Relaxed structures from a DFT study of interstitial Ru in PbSe (Fm-3m)

They can include metastable forms and reference structures, such as a clean host or a free molecule. Learned potentials proposed many of the starting structures, and made any amorphous part.

A periodic cell (Pb64RuSe64, charge +4, atomic moments summing to 1.6 μB), relaxed in r2SCAN+rVV10:
129
Lattice="-12.2813 0 12.2813 0 12.2813 12.2813 -12.2813 12.2813 0" pbc="T T T"
Pb -3.067 3.08 0.027
Pb -12.267 12.279 0.032
Se -12.245 12.33 3.023
Pb -6.117 3.078 3.086
Se -3.023 3.069 3.126
Se -6.118 6.137 3.088
Pb -3.07 6.101 3.072
Pb -9.159 6.177 3.071
Pb -6.182 9.149 3.075
Se -9.2 9.231 3.077
Pb -12.262 9.251 3.053
Pb -9.24 12.281 3.055
Pb -9.204 3.077 6.133
Se -9.235 6.138 6.14
Pb -12.305 6.2 6.119
Se -12.286 9.174 6.129
Se -6.133 9.248 6.142
Pb -12.266 12.294 6.148
Se -9.234 12.284 6.134
Pb -6.195 12.328 6.144
Se -12.332 15.349 6.094
Pb -9.231 15.357 6.142
Pb -12.277 18.373 6.149
Se -6.201 3.093 6.166
Pb -3.092 3.123 6.164
Pb -6.161 6.168 6.169
Se -3.085 6.195 6.162
Pb -9.195 9.201 6.159
Pb -3.09 9.206 6.158
Pb -15.362 9.251 6.155
Pb -18.372 12.296 6.156
Se -15.369 12.347 6.172
Pb -12.297 3.077 9.219
Se -9.234 3.066 9.195
Pb -6.16 3.099 9.238
Se -12.296 6.138 9.192
Pb -9.213 6.137 9.22
Se -6.149 6.154 9.224
Pb -3.094 6.168 9.237
Pb -18.434 9.203 9.23
Se -15.352 9.246 9.219
Pb -12.27 9.198 9.216
Se -9.219 9.215 9.211
Pb -6.148 9.215 9.218
Se -3.07 9.248 9.205
Se -18.416 12.295 9.214
Pb -15.362 12.296 9.176
Se -12.284 12.284 9.153
Pb -9.19 12.271 9.222
Se -6.125 12.296 9.204
Se -9.235 15.348 9.202
Pb -12.287 15.358 9.188
Se -12.293 18.421 9.2
Pb -9.202 18.417 9.229
Pb -15.362 6.188 9.256
Pb -21.439 12.277 9.257
Pb -3.062 12.319 9.268
Se -15.367 15.374 9.279
Pb -6.184 15.362 9.262
Pb -12.282 21.429 9.256
Se -12.266 3.078 12.219
Pb -15.351 9.158 12.236
Pb -18.462 12.283 12.238
Pb -12.283 12.301 12.191
Pb -9.169 15.349 12.249
Se -12.271 15.37 12.199
Pb -12.275 18.459 12.239
Pb -9.19 3.088 12.267
Se -15.342 6.143 12.304
Se -9.206 6.142 12.285
Pb -12.263 6.15 12.262
Se -18.415 9.214 12.292
Se -12.278 9.237 12.284
Pb -9.2 9.202 12.28
Se -6.132 9.216 12.289
Pb -3.084 9.207 12.27
Se -21.495 12.283 12.283
Se -15.349 12.277 12.32
Se -9.225 12.281 12.294
Pb -6.148 12.275 12.267
Se -3.063 12.287 12.313
Se -18.4 15.35 12.314
Se -6.122 15.349 12.312
Pb -15.337 15.361 12.276
Pb -18.422 18.423 12.29
Se -15.339 18.42 12.31
Se -9.208 18.421 12.286
Pb -6.15 18.422 12.28
Se -12.28 21.517 12.275
Pb -15.568 12.029 15.151
Pb -12.093 15.598 15.163
Pb -12.262 3.11 15.328
Se -12.264 6.163 15.347
Pb -12.26 9.179 15.326
Pb -6.144 9.2 15.341
Pb -9.128 12.298 15.346
Pb -3.076 12.291 15.339
Se -12.197 12.367 15.262
Se -21.423 15.354 15.344
Se -9.125 15.366 15.348
Pb -21.467 18.428 15.342
Se -12.26 18.539 15.343
Se -15.337 9.178 15.36
Se -9.208 9.228 15.356
Se -18.391 12.27 15.36
Se -6.088 12.283 15.363
Pb -18.426 15.357 15.377
Se -18.394 18.418 15.37
Pb -15.324 18.48 15.378
Se -15.334 21.451 15.359
Se -15.116 15.142 15.585
Ru -13.736 13.404 16.855
Se -12.505 15.16 18.215
Se -12.282 9.173 18.415
Se -9.239 12.273 18.425
Se -18.519 15.389 18.448
Se -21.513 18.423 18.424
Pb -18.464 18.472 18.437
Se -15.367 18.545 18.441
Pb -21.436 21.43 18.423
Se -18.425 21.532 18.426
Se -15.376 12.445 18.453
Pb -12.054 12.003 18.624
Pb -15.538 15.581 18.612
Se -12.28 12.276 21.429
Se -18.43 18.434 21.505
Se -21.499 21.491 21.491
Se -15.366 15.383 21.591
Pb -21.475 21.471 24.553

A periodic cell (Pb64RuSe64, atomic moments summing to 1.7 μB), relaxed in r2SCAN+rVV10:
129
Lattice="-12.2813 0 12.2813 0 12.2813 12.2813 -12.2813 12.2813 0" pbc="T T T"
Pb -9.146 9.187 0.057
Se -12.272 12.28 3.041
Pb -3.056 0.008 3.058
Pb -6.129 3.061 3.075
Se -3.063 3.072 3.064
Pb -9.184 6.119 3.115
Se -6.125 6.139 3.08
Pb -12.237 9.21 3.078
Se -9.209 9.207 3.129
Pb -6.103 9.203 3.102
Pb -9.2 12.257 3.088
Pb -6.147 0.009 6.148
Se -6.14 3.072 6.14
Pb -3.069 3.08 6.135
Se -3.068 6.148 6.137
Se -12.275 9.23 6.11
Se -6.136 9.211 6.137
Se -15.372 12.287 6.114
Pb -12.303 12.305 6.108
Se -9.234 12.277 6.111
Pb -6.149 12.275 6.147
Se -12.281 15.369 6.125
Pb -9.211 3.071 6.16
Se -9.205 6.141 6.151
Pb -6.133 6.145 6.16
Pb -12.261 6.153 6.156
Pb -15.329 9.219 6.157
Pb -9.21 9.222 6.159
Pb -9.21 15.342 6.165
Se -12.347 12.341 9.139
Se -9.209 3.048 9.217
Pb -12.28 3.086 9.206
Pb -6.142 3.072 9.212
Se -6.132 6.137 9.226
Pb -15.33 6.154 9.225
Se -12.274 6.161 9.213
Pb -3.054 6.153 9.209
Pb -18.408 9.211 9.25
Se -15.377 9.23 9.212
Se -9.177 9.178 9.248
Pb -6.089 9.226 9.24
Se -3.038 9.22 9.203
Pb -12.3 9.264 9.186
Pb -21.498 12.27 9.236
Se -18.446 12.281 9.214
Pb -15.379 12.306 9.183
Pb -9.261 12.31 9.202
Se -6.163 12.277 9.212
Pb -6.14 15.348 9.226
Se -15.36 15.369 9.204
Pb -12.294 15.387 9.192
Se -9.219 15.387 9.224
Se -12.276 18.445 9.211
Pb -9.208 6.104 9.253
Pb -9.194 18.42 9.257
Ru -10.237 10.267 11.251
Se -9.24 5.921 12.249
Se -5.89 9.247 12.23
Pb -12.285 12.31 12.224
Se -12.269 3.049 12.276
Pb -15.325 3.071 12.274
Pb -18.371 6.12 12.302
Se -15.337 6.141 12.281
Pb -12.234 6.104 12.278
Se -18.357 9.209 12.277
Pb -15.327 9.222 12.277
Se -12.24 9.179 12.309
Se -21.488 12.211 12.282
Pb -24.533 12.271 12.27
Pb -18.399 12.258 12.286
Se -15.376 12.278 12.252
Se -9.167 12.273 12.32
Pb -6.082 12.257 12.273
Se -3.039 12.289 12.265
Pb -21.47 15.247 12.296
Se -18.393 15.349 12.285
Pb -15.32 15.342 12.275
Se -12.261 15.389 12.267
Pb -9.201 15.361 12.284
Se -6.119 15.35 12.282
Pb -18.328 18.36 12.294
Se -15.334 18.415 12.283
Pb -12.229 18.42 12.291
Se -9.194 18.395 12.294
Pb -15.218 21.49 12.289
Se -12.185 21.496 12.28
Pb -8.719 8.749 12.764
Pb -12.272 3.071 15.344
Pb -15.338 12.275 15.338
Se -12.274 12.276 15.324
Se -15.34 15.348 15.345
Pb -12.259 15.347 15.345
Pb -15.325 6.144 15.354
Se -12.261 6.136 15.355
Se -15.349 9.211 15.351
Pb -12.246 9.225 15.397
Se -18.418 12.275 15.35
Pb -9.213 12.256 15.404
Se -6.133 12.271 15.353
Se -21.482 15.347 15.374
Pb -18.396 15.339 15.37
Se -9.203 15.348 15.366
Pb -21.473 18.358 15.439
Se -18.406 18.418 15.362
Pb -15.319 18.41 15.37
Se -12.264 18.419 15.357
Pb -18.339 21.489 15.428
Se -15.344 21.49 15.358
Se -9.257 9.244 15.594
Pb -12.277 6.153 18.432
Pb -15.337 9.222 18.43
Se -12.283 9.22 18.448
Se -15.366 12.289 18.402
Pb -12.288 12.294 18.412
Se -9.221 12.289 18.448
Se -18.422 15.349 18.427
Pb -15.345 15.356 18.422
Se -12.281 15.362 18.413
Se -21.485 18.414 18.435
Pb -18.397 18.41 18.448
Se -15.344 18.43 18.424
Se -18.409 21.49 18.423
Pb -21.479 21.49 18.548
Pb -15.355 12.294 21.479
Se -12.297 12.299 21.471
Se -15.354 15.363 21.486
Se -18.411 18.419 21.504
Pb -24.534 21.511 21.514
Se -21.488 21.494 21.581

A periodic cell (Pb64RuSe64, atomic moments summing to 1.7 μB), relaxed in r2SCAN+rVV10:
129
Lattice="-12.2813 0 12.2813 0 12.2813 12.2813 -12.2813 12.2813 0" pbc="T T T"
Pb -3.108 3.075 0.04
Pb -6.139 6.14 0.005
Pb -9.208 9.208 0
Pb -12.276 12.247 0.04
Se -3.065 3.069 3.075
Se -6.145 6.132 3.067
Pb -3.07 6.142 3.079
Pb -12.279 9.206 3.073
Se -9.211 9.196 3.066
Pb -6.142 9.2 3.07
Se -12.282 12.281 3.07
Pb -9.207 12.271 3.068
Pb -12.277 15.35 3.114
Se -6.087 3.064 6.131
Pb -3.07 3.076 6.148
Pb -6.156 6.122 6.135
Se -3.108 6.14 6.141
Pb -0.011 6.142 6.139
Pb -9.22 9.187 6.136
Se -6.14 9.199 6.136
Pb -3.072 9.208 6.135
Se -12.281 9.262 6.142
Se -9.211 12.244 6.138
Se -15.352 12.279 6.138
Pb -12.273 12.28 6.149
Pb -6.142 12.27 6.129
Pb -9.214 15.337 6.134
Se -12.26 15.377 6.145
Se -9.27 6.078 6.195
Ru -10.82 4.556 8.062
Se -9.113 2.989 9.196
Se -6.087 6.139 9.205
Se -12.37 6.239 9.216
Se -15.356 9.223 9.211
Pb -12.283 9.232 9.203
Pb -6.115 9.233 9.201
Se -3.071 9.215 9.209
Se -9.21 9.251 9.208
Pb -3.103 12.246 9.206
Se -18.412 12.27 9.206
Pb -15.352 12.284 9.211
Se -12.278 12.316 9.209
Pb -9.213 12.308 9.202
Se -6.137 12.278 9.206
Pb -18.403 15.344 9.191
Se -9.203 15.348 9.182
Se -15.314 15.358 9.214
Pb -12.273 15.357 9.207
Pb -6.182 15.351 9.198
Pb -15.312 18.417 9.211
Se -12.275 18.423 9.181
Pb -9.206 18.416 9.221
Pb -12.276 21.446 9.212
Pb -9.04 6.297 9.358
Se -12.285 3.076 12.334
Pb -9.217 3.074 12.271
Se -15.357 6.145 12.285
Pb -12.277 6.139 12.286
Se -9.222 6.134 12.329
Se -18.422 9.208 12.278
Pb -15.347 9.213 12.279
Se -12.283 9.214 12.283
Pb -9.217 9.23 12.31
Se -6.142 9.208 12.276
Pb -3.07 9.213 12.282
Se -21.491 12.28 12.282
Pb -18.422 12.282 12.272
Se -15.35 12.285 12.278
Pb -12.283 12.28 12.283
Se -9.211 12.275 12.279
Pb -6.14 12.279 12.277
Se -3.069 12.285 12.277
Se -18.427 15.348 12.274
Se -6.142 15.35 12.271
Pb -15.356 15.35 12.28
Se -12.284 15.357 12.292
Pb -9.219 15.356 12.278
Pb -18.402 18.413 12.309
Se -15.359 18.424 12.282
Pb -12.273 18.417 12.285
Se -9.218 18.419 12.306
Se -12.281 21.498 12.283
Se -12.286 6.143 15.347
Se -15.353 9.211 15.349
Se -18.419 12.27 15.345
Pb -15.348 12.282 15.348
Se -12.282 12.282 15.345
Se -6.14 12.272 15.347
Se -21.483 15.336 15.341
Pb -18.419 15.341 15.339
Se -9.206 15.343 15.275
Pb -6.143 15.346 15.342
Se -18.424 18.414 15.35
Se -12.282 18.421 15.277
Pb -12.283 9.209 15.352
Se -9.21 9.2 15.351
Pb -9.214 12.27 15.351
Pb -3.07 12.278 15.351
Se -15.345 15.349 15.352
Pb -12.269 15.358 15.362
Pb -21.492 18.409 15.386
Pb -15.352 18.415 15.359
Pb -9.217 18.403 15.37
Pb -18.423 21.482 15.351
Se -15.353 21.492 15.35
Se -12.281 9.231 18.422
Se -9.211 12.219 18.422
Se -15.353 12.283 18.417
Pb -12.27 12.292 18.412
Se -18.4 15.341 18.412
Pb -9.184 15.305 18.378
Pb -15.339 15.36 18.416
Se -12.233 15.391 18.44
Se -21.521 18.386 18.431
Pb -18.43 18.408 18.43
Se -15.408 18.416 18.427
Pb -12.326 18.446 18.38
Pb -21.499 21.48 18.431
Se -18.421 21.485 18.417
Pb -15.357 21.488 18.425
Pb -18.422 24.549 18.42
Se -12.276 12.232 21.49
Se -15.396 15.357 21.499
Se -18.452 18.417 21.489
Pb -15.366 18.43 21.495
Se -21.49 21.458 21.491
Pb -18.421 21.489 21.488
Pb -21.484 24.547 21.483
Pb -12.489 15.142 21.685

A periodic cell (Pb27RuSe27, atomic moments summing to 1.7 μB), relaxed in r2SCAN+rVV10 with forces of up to 0.14 eV/Å left:
55
Lattice="9.2109 0 -9.2109 0 9.2109 -9.2109 9.2109 9.2109 0" pbc="T T T"
Pb 18.386 18.383 -18.412
Pb 15.48 15.487 -18.298
Pb 12.046 12.043 -18.198
Se 9.17 9.198 -15.35
Pb 15.323 12.267 -15.353
Pb 9.215 6.114 -15.304
Pb 12.267 9.146 -15.291
Pb 6.126 9.196 -15.311
Pb 9.143 12.26 -15.296
Se 12.245 12.259 -15.305
Pb 12.282 15.319 -15.336
Se 15.313 15.333 -15.328
Se 9.127 6.123 -12.289
Pb 12.236 6.129 -12.306
Se 6.114 9.105 -12.294
Pb 9.199 9.184 -12.268
Se 12.264 9.249 -12.28
Pb 6.127 12.199 -12.302
Se 15.364 12.179 -12.326
Se 9.244 12.253 -12.279
Pb 9.213 15.33 -12.283
Se 12.209 15.38 -12.316
Pb 12.269 18.394 -12.272
Pb 12.266 12.262 -12.248
Pb 15.337 15.298 -12.239
Se 9.157 3.057 -9.212
Se 6.089 6.122 -9.192
Pb 9.185 6.11 -9.188
Se 12.176 6.254 -9.219
Se 3.036 9.168 -9.202
Pb 6.132 9.173 -9.193
Se 9.181 9.188 -9.213
Pb 12.256 9.213 -9.203
Se 15.324 9.236 -9.225
Se 6.215 12.187 -9.234
Pb 9.199 12.252 -9.222
Se 12.293 12.291 -9.22
Pb 15.303 12.289 -9.216
Se 9.207 15.344 -9.224
Pb 12.304 15.295 -9.207
Se 6.105 3.041 -6.216
Se 3.025 6.129 -6.231
Se 9.167 6.133 -6.153
Pb 6.136 6.114 -6.102
Se 6.105 9.191 -6.147
Pb 9.199 9.199 -6.12
Se 12.244 9.19 -6.134
Se 9.162 12.265 -6.131
Pb 12.267 12.26 -6.128
Se 3.091 3.104 -3.079
Pb 6.127 9.172 -3.073
Se 9.183 9.193 -3.076
Pb 9.2 12.263 -3.081
Se 6.057 6.019 -3.009
Ru 4.453 4.491 -1.121

A periodic cell (Pb64RuSe64, atomic moments summing to 1.7 μB), relaxed in r2SCAN+rVV10:
129
Lattice="-12.2813 0 12.2813 0 12.2813 12.2813 -12.2813 12.2813 0" pbc="T T T"
Pb -6.14 6.134 0.008
Se -3.073 3.067 3.063
Se -6.151 6.137 3.096
Pb -3.072 6.14 3.077
Pb -12.285 9.212 3.074
Se -9.214 9.214 3.072
Pb -6.139 9.209 3.074
Pb -9.207 12.243 3.114
Pb -15.35 12.276 3.074
Se -12.281 12.283 3.07
Pb -12.319 15.351 3.112
Se -6.138 3.063 6.067
Pb -3.073 3.065 6.138
Se -9.215 6.135 6.065
Se -3.079 6.133 6.139
Se -12.285 9.208 6.141
Pb -9.21 9.201 6.146
Se -6.144 9.197 6.141
Pb -3.076 9.2 6.144
Se -15.353 12.273 6.142
Pb -12.284 12.275 6.144
Se -9.214 12.278 6.144
Pb -6.137 12.271 6.145
Se -12.277 15.348 6.146
Pb -12.284 18.421 6.15
Pb -9.2 3.072 6.154
Pb -6.149 6.125 6.162
Pb -9.208 15.346 6.183
Pb -12.268 3.077 9.211
Se -9.167 3.102 9.227
Se -12.345 6.133 9.214
Pb -3.089 6.123 9.208
Pb -9.262 6.158 9.171
Se -15.356 9.203 9.209
Pb -12.291 9.207 9.218
Pb -6.152 9.187 9.209
Se -3.074 9.2 9.21
Pb -0.004 9.205 9.208
Se -9.213 9.258 9.216
Se -18.426 12.221 9.218
Se -6.143 12.242 9.214
Pb -21.481 12.286 9.211
Pb -15.353 12.267 9.217
Se -12.284 12.278 9.212
Pb -9.203 12.276 9.226
Pb -3.073 12.272 9.205
Pb -18.396 15.305 9.173
Se -15.301 15.346 9.207
Pb -6.144 15.338 9.208
Pb -12.283 15.356 9.221
Se -9.193 15.373 9.214
Se -12.325 18.42 9.21
Pb -9.227 18.419 9.207
Se -6.205 6.079 9.271
Ru -7.769 4.539 11.131
Se -9.209 18.421 12.249
Se -12.323 3.072 12.289
Se -15.383 6.135 12.279
Pb -12.296 6.143 12.285
Se -9.3 6.233 12.287
Se -18.422 9.181 12.282
Pb -15.352 9.208 12.282
Se -12.288 9.217 12.283
Pb -9.214 9.223 12.278
Se -6.145 9.249 12.279
Pb -3.052 9.227 12.277
Se -21.491 12.231 12.283
Pb -18.416 12.273 12.281
Se -15.345 12.27 12.283
Pb -12.283 12.277 12.287
Se -9.21 12.308 12.284
Pb -6.145 12.302 12.277
Se -3.067 12.277 12.282
Se -18.328 15.277 12.269
Pb -15.337 15.344 12.267
Se -6.131 15.346 12.255
Pb -3.11 15.35 12.271
Se -12.249 15.355 12.286
Pb -9.203 15.351 12.28
Se -15.304 18.419 12.277
Pb -12.25 18.413 12.28
Pb -9.208 21.445 12.283
Se -12.285 21.496 12.281
Pb -12.314 24.525 12.283
Pb -18.259 18.569 12.42
Pb -21.702 15.134 12.482
Pb -15.351 12.282 15.349
Se -15.358 15.348 15.349
Pb -18.429 15.358 15.342
Pb -6.151 15.356 15.35
Se -15.356 21.487 15.35
Se -12.289 6.141 15.355
Se -15.353 9.207 15.352
Pb -12.278 9.211 15.351
Se -9.214 9.208 15.355
Se -18.422 12.28 15.359
Se -12.282 12.282 15.352
Pb -9.214 12.273 15.36
Se -6.142 12.275 15.353
Pb -12.285 15.346 15.356
Se -21.499 15.353 15.402
Se -9.216 15.352 15.364
Pb -21.487 18.413 15.353
Se -18.435 18.415 15.392
Pb -15.338 18.412 15.378
Se -12.293 18.421 15.351
Pb -9.205 18.41 15.353
Pb -18.43 21.507 15.38
Se -12.286 9.21 18.421
Se -15.351 12.27 18.421
Pb -12.279 12.282 18.422
Se -9.214 12.279 18.422
Se -18.414 15.337 18.412
Pb -15.348 15.341 18.415
Se -12.277 15.347 18.427
Se -21.501 18.421 18.413
Pb -18.426 18.41 18.448
Se -15.359 18.414 18.419
Pb -12.288 18.411 18.426
Pb -21.496 21.486 18.424
Se -18.424 21.481 18.423
Pb -15.356 21.483 18.424
Pb -18.426 24.55 18.427
Se -12.284 12.281 21.492
Se -15.331 15.342 21.485
Se -18.455 18.389 21.498
Pb -15.366 18.407 21.501
Se -21.496 21.509 21.492
Pb -18.433 21.482 21.504

A periodic cell (Pb27RuSe27, charge -2), relaxed in r2SCAN+rVV10 with forces of up to 0.16 eV/Å left:
55
Lattice="9.2109 0 -9.2109 0 9.2109 -9.2109 9.2109 9.2109 0" pbc="T T T"
Pb 15.297 15.289 -18.361
Se 12.136 12.512 -15.489
Pb 18.296 15.284 -15.36
Se 9.064 9.196 -15.329
Se 15.317 15.342 -15.331
Pb 15.297 18.369 -15.338
Pb 15.037 11.949 -15.085
Ru 13.789 9.625 -13.829
Pb 12.536 11.945 -12.584
Se 9.223 6.14 -12.285
Pb 6.119 6.194 -12.292
Pb 9.135 9.221 -12.297
Se 6.078 9.271 -12.327
Pb 6.158 12.289 -12.252
Se 9.18 12.27 -12.284
Pb 9.257 15.282 -12.324
Se 12.286 15.338 -12.308
Pb 12.281 18.37 -12.319
Se 15.467 12.503 -12.15
Se 12.085 9.046 -12.123
Pb 15.625 9.214 -11.989
Se 3.079 9.199 -9.345
Pb 6.109 9.224 -9.273
Pb 12.26 15.29 -9.323
Se 9.198 3.052 -9.213
Se 6.128 6.138 -9.187
Pb 9.166 6.113 -9.241
Se 12.26 6.146 -9.233
Se 9.192 9.199 -9.215
Pb 12.245 9.223 -9.179
Pb 18.384 9.203 -9.233
Se 6.129 12.277 -9.227
Pb 9.163 12.273 -9.245
Se 12.261 12.284 -9.207
Se 9.196 15.366 -9.214
Pb 6.081 3.106 -9.146
Se 15.312 9.187 -9.094
Pb 2.738 9.186 -6.46
Se 6.29 9.05 -6.318
Se 9.178 6.147 -6.151
Se 3.014 6.169 -6.184
Pb 12.232 6.19 -6.178
Pb 9.234 9.219 -6.16
Se 9.206 12.28 -6.15
Pb 12.203 12.289 -6.203
Se 6.135 3.085 -6.15
Pb 9.099 3.096 -6.148
Pb 6.029 6.121 -6.091
Se 12.299 9.285 -6.111
Pb 3.113 6.12 -3.163
Pb 0.054 3.103 -3.116
Se 3.046 3.087 -3.067
Se 9.311 9.184 -3.105
Se 6.167 6.162 -3.026
Pb 3.053 3.099 -0.104

A periodic cell (Pb64RuSe64, charge -2), relaxed in r2SCAN+rVV10:
129
Lattice="-12.2813 0 12.2813 0 12.2813 12.2813 -12.2813 12.2813 0" pbc="T T T"
Se -9.165 9.227 2.913
Pb -3.082 0.008 3.081
Pb -6.148 3.083 3.1
Se -3.068 3.072 3.07
Se -6.147 6.134 3.082
Pb -3.086 6.147 3.084
Se -12.299 12.285 3.054
Pb -9.495 9.156 5.859
Se -5.991 9.084 5.986
Se -9.354 12.44 5.997
Se -9.242 6.143 6.11
Se -3.084 6.133 6.146
Pb -12.35 12.312 6.15
Se -12.309 15.385 6.139
Pb -6.178 0.004 6.18
Se -6.15 3.061 6.155
Pb -3.096 3.083 6.15
Pb -6.193 6.138 6.19
Se -12.44 9.226 6.188
Se -15.386 12.286 6.151
Pb -6.414 12.004 6.414
Ru -7.681 9.699 7.673
Pb -8.939 12.003 8.938
Pb -9.172 0.004 9.176
Pb -12.253 3.081 9.205
Se -9.199 3.061 9.201
Se -12.272 6.133 9.206
Pb -9.162 6.137 9.161
Se -6.11 6.143 9.244
Pb -15.345 6.161 9.212
Pb -18.413 9.244 9.221
Se -15.39 9.228 9.209
Pb -12.333 9.228 9.202
Se -2.917 9.225 9.165
Se -18.408 12.318 9.227
Pb -15.31 12.282 9.22
Se -12.278 12.266 9.189
Pb -12.211 15.314 9.202
Pb -18.402 15.351 9.232
Se -15.324 15.365 9.222
Se -9.186 15.409 9.188
Pb -15.316 18.409 9.207
Se -12.27 18.413 9.207
Se -9.368 9.083 9.363
Se -5.994 12.44 9.359
Pb -5.865 9.161 9.489
Se -18.425 9.229 12.244
Se -21.483 12.286 12.248
Pb -12.24 12.268 12.24
Pb -9.201 15.316 12.214
Pb -12.272 0.008 12.271
Pb -15.352 3.075 12.283
Se -12.283 3.072 12.285
Pb -9.203 3.084 12.257
Se -15.348 6.144 12.287
Pb -12.27 6.147 12.267
Se -9.207 6.134 12.269
Pb -18.423 6.161 12.289
Pb -15.357 9.222 12.278
Se -12.301 9.207 12.298
Pb -9.208 9.23 12.327
Pb -18.414 12.283 12.324
Se -15.335 12.291 12.299
Se -9.187 12.269 12.283
Se -3.053 12.285 12.3
Pb -15.35 15.347 12.285
Se -12.276 15.345 12.277
Se -18.413 15.366 12.311
Se -6.137 15.385 12.314
Pb -18.428 18.41 12.319
Se -15.348 18.43 12.287
Pb -12.275 18.412 12.271
Se -9.209 18.415 12.268
Pb -15.335 21.498 12.3
Se -12.303 21.488 12.297
Se -6.187 9.225 12.437
Pb -6.15 12.312 12.353
Se -12.288 6.146 15.346
Pb -9.216 6.162 15.343
Pb -18.433 9.23 15.301
Se -15.337 9.208 15.334
Pb -12.285 9.223 15.349
Pb -21.484 12.314 15.283
Se -12.297 12.29 15.337
Pb -9.219 12.285 15.312
Se -21.494 15.386 15.324
Se -9.219 15.366 15.328
Se -12.288 18.429 15.346
Pb -9.211 18.41 15.311
Se -15.337 21.488 15.332
Pb -12.308 21.498 15.327
Pb -12.281 3.077 15.353
Se -9.211 9.228 15.386
Se -18.445 12.268 15.357
Pb -15.394 12.269 15.395
Se -6.149 12.287 15.388
Pb -18.432 15.315 15.423
Se -15.356 15.345 15.358
Pb -12.283 15.347 15.351
Se -18.428 18.415 15.364
Pb -15.363 18.412 15.36
Pb -18.436 21.496 15.433
Pb -12.292 6.161 18.418
Pb -15.307 9.229 18.427
Se -12.249 9.227 18.422
Pb -9.225 9.249 18.409
Se -15.35 12.269 18.446
Pb -12.321 12.284 18.415
Se -9.22 12.318 18.413
Pb -15.419 15.316 18.433
Pb -9.229 15.349 18.405
Pb -21.5 15.388 18.415
Se -18.444 15.41 18.449
Se -12.305 15.365 18.415
Pb -18.448 18.398 18.446
Se -15.366 18.414 18.425
Pb -12.323 18.409 18.424
Se -21.511 18.48 18.404
Pb -15.437 21.495 18.429
Se -18.468 21.516 18.466
Se -21.451 21.515 21.447
Pb -15.281 12.311 21.484
Se -12.246 12.286 21.484
Pb -18.412 15.387 21.504
Se -15.321 15.384 21.498
Pb -21.469 18.397 21.468
Se -18.405 18.478 21.512
Pb -24.483 21.494 21.479
Pb -21.487 21.496 24.479

A periodic cell (Pb64RuSe64, charge -1, atomic moments summing to 0.9 μB), relaxed in r2SCAN+rVV10:
129
Lattice="-12.2813 0 12.2813 0 12.2813 12.2813 -12.2813 12.2813 0" pbc="T T T"
Se -12.281 12.269 3.03
Se -3.08 3.058 3.071
Se -6.141 6.119 3.052
Pb -3.069 6.12 3.054
Se -9.206 9.18 3.068
Pb -12.282 15.335 3.072
Se -9.216 12.299 5.93
Se -6.125 3.05 6.119
Se -9.201 6.117 6.114
Pb -6.128 6.105 6.116
Se -3.059 6.123 6.13
Pb -9.207 9.132 6.073
Se -12.271 9.188 6.127
Se -6.131 9.188 6.119
Se -15.332 12.263 6.121
Pb -12.24 12.281 6.103
Pb -15.33 15.324 6.146
Se -12.273 15.332 6.123
Pb -9.218 15.301 6.106
Pb -12.263 18.389 6.143
Pb -8.78 11.824 8.825
Se -12.197 12.27 9.143
Se -9.208 2.977 9.195
Pb -9.195 6.004 9.201
Se -12.279 6.11 9.202
Se -6.116 6.114 9.193
Se -9.238 8.961 9.24
Pb -6.074 9.119 9.192
Se -15.344 9.194 9.192
Pb -12.244 9.178 9.218
Se -3.064 9.184 9.193
Se -18.347 12.256 9.177
Pb -15.294 12.276 9.206
Se -5.91 12.295 9.215
Pb -18.388 15.294 9.202
Se -15.372 15.333 9.213
Se -9.216 15.276 9.152
Pb -6.118 15.298 9.215
Pb -15.321 18.379 9.204
Se -12.268 18.436 9.213
Pb -9.21 18.366 9.211
Pb -12.205 15.281 9.279
Ru -10.184 13.247 10.499
Pb -9.22 9.131 12.247
Pb -24.526 12.279 12.247
Se -21.483 12.269 12.217
Pb -18.406 12.261 12.229
Pb -12.28 12.309 12.229
Pb -6.079 12.272 12.238
Pb -9.243 15.338 12.242
Se -12.3 3.07 12.275
Se -15.359 6.136 12.273
Pb -12.283 6.127 12.274
Se -9.21 6.074 12.279
Se -18.406 9.183 12.262
Pb -15.343 9.21 12.255
Se -12.267 9.198 12.264
Se -6.126 9.179 12.257
Pb -3.069 9.203 12.267
Se -15.415 12.28 12.263
Se -3.02 12.267 12.275
Pb -21.503 15.297 12.258
Se -18.442 15.331 12.27
Se -6.144 15.326 12.262
Pb -3.074 15.338 12.274
Pb -15.373 15.353 12.284
Se -12.353 15.407 12.34
Pb -18.43 18.394 12.268
Se -15.365 18.423 12.273
Pb -12.3 18.434 12.284
Pb -6.154 18.396 12.254
Se -9.221 18.478 12.266
Se -12.28 21.498 12.27
Se -9.083 12.15 12.389
Se -12.286 6.13 15.349
Pb -18.417 9.186 15.318
Se -15.348 9.195 15.334
Pb -12.272 9.202 15.326
Se -9.207 9.176 15.348
Pb -6.151 9.199 15.322
Pb -21.497 12.26 15.251
Se -18.403 12.261 15.326
Pb -15.336 12.27 15.31
Se -6.118 12.261 15.333
Pb -3.067 12.271 15.334
Se -21.502 15.338 15.319
Pb -18.436 15.331 15.335
Pb -6.152 15.316 15.331
Pb -21.503 18.39 15.338
Se -18.422 18.404 15.34
Pb -15.355 18.406 15.343
Pb -9.22 18.381 15.321
Se -15.352 21.475 15.338
Pb -12.288 21.484 15.336
Se -12.264 12.277 15.356
Pb -9.219 12.266 15.371
Se -15.37 15.338 15.357
Pb -12.295 15.346 15.366
Se -9.224 15.32 15.363
Se -12.284 18.419 15.355
Pb -18.36 12.262 18.34
Pb -15.334 9.188 18.394
Se -12.268 9.187 18.404
Se -9.172 12.248 18.423
Se -15.325 12.264 18.396
Pb -12.24 12.26 18.391
Se -18.408 15.332 18.402
Pb -15.341 15.333 18.425
Se -12.273 15.33 18.422
Pb -9.203 15.294 18.403
Se -21.482 18.401 18.404
Pb -18.419 18.391 18.411
Se -15.346 18.407 18.411
Pb -12.275 18.401 18.42
Pb -21.481 21.446 18.392
Se -18.409 21.467 18.402
Pb -15.339 21.48 18.408
Pb -18.389 24.536 18.385
Pb -15.233 12.256 21.474
Se -12.192 12.265 21.465
Se -15.34 15.346 21.486
Pb -12.254 15.311 21.496
Se -18.406 18.398 21.475
Pb -15.337 18.398 21.489
Se -21.484 21.426 21.478
Pb -18.393 21.449 21.469
Pb -24.526 21.452 21.479
Pb -21.459 24.51 21.484
Pb -21.493 21.461 24.524
